Calculated properties

* PdNi<sub>6</sub>Ge<sub>4</sub> (P3m1, no. 156): GGA-PBEsol volume 12.7 Å³/atom
* chalcopyrite CdGeAs<sub>2</sub>, at a pressure of 1 GPa: r²SCAN volume 24.9 Å³/atom
* Ge<sub>3</sub>SeTe<sub>2</sub> (Pmmn, no. 59), uniaxially strained by +1.2% along [100]: PET-OMat-S (machine-learned potential) volume 26.6 Å³/atom
* Cd<sub>2</sub>Hg<sub>2</sub>SeTe<sub>3</sub> (P3m1, no. 156): HSE volume 33.8 Å³/atom
* Bi2Ge3O9 (P63/m): PET-OMAD-S+D3(BJ) (machine-learned potential) volume 14.4 Å³/atom; vs expt.: volume = 14.86 Å³/atom (diffraction)
* Hf<sub>4</sub>ZrTi<sub>3</sub>O<sub>4</sub> (Cm, no. 8), biaxial ε<sub>∥</sub> = -1.6%, (010) plane: r²SCAN volume 13.9 Å³/atom
* Ni<sub>4</sub>In<sub>3</sub>Sn<sub>2</sub>Sb (P3m1, no. 156): PET-OMat-S (machine-learned potential) volume 19.2 Å³/atom
* Hf<sub>2</sub>ZrSiO<sub>8</sub> (P-42m, no. 111): LAK volume 10.6 Å³/atom
* C<sub>14</sub>H<sub>8</sub>Te<sub>2</sub> (P2<sub>1</sub>/c, no. 14): rVV10 volume 12.8 Å³/atom
* Tl2Se (P-3m1): HSE volume 34.9 Å³/atom
* SnMoS<sub>2</sub>Se<sub>2</sub> (Pm, no. 6), at a pressure of 4 GPa: BEEF-vdW volume 21.6 Å³/atom
* Pb<sub>4</sub>CdS<sub>3</sub>Se<sub>2</sub> (I4/mmm, no. 139), uniaxially strained by +2.4% along [001]: PET-OMat-S (machine-learned potential) volume 28.0 Å³/atom
* ZrGe5N8 (I-4): PET-MAD-S 1.6 (machine-learned potential) volume 12.0 Å³/atom
* NaScTe2 (R-3m): PET-OMat-S (machine-learned potential) volume 29.4 Å³/atom
* CoNi3GeSi3 (Pm): PET-OMat-S (machine-learned potential) volume 12.4 Å³/atom
* anticotunnite Li<sub>2</sub>O, at a pressure of 4 GPa: GGA-PBEsol volume 7.3 Å³/atom; vs expt.: Li2O (Fm-3m) at ambient pressure: volume = 8.26 Å³/atom (diffraction)
* MoSe3 (Imma): WC volume 22.1 Å³/atom
* LaZrC2 (R-3m): r²SCAN volume 16.3 Å³/atom
* PdPtSi<sub>2</sub> (Pmc2<sub>1</sub>, no. 26): HISS volume 14.6 Å³/atom
* AgYTe<sub>2</sub> (I-42d, no. 122): PET-OMat-S (machine-learned potential) volume 37.6 Å³/atom
* BaCu<sub>2</sub>O<sub>2</sub> (I4<sub>1</sub>/amd, no. 141): SevenNet-l3i5 (machine-learned potential) volume 17.0 Å³/atom; vs expt.: volume = 16.48 Å³/atom (diffraction)
* LiH<sub>2</sub>I (P2<sub>1</sub>/m, no. 11): PET-MAD-S 1.6+D3(BJ) (machine-learned potential) volume 18.8 Å³/atom
* NbCo<sub>6</sub>Al<sub>5</sub> (Cmmm, no. 65): HISS (remark: doubtful) volume 13.0 Å³/atom
* Na<sub>2</sub>PbZn<sub>2</sub>S<sub>4</sub> (C2/m, no. 12): r²SCAN volume 23.4 Å³/atom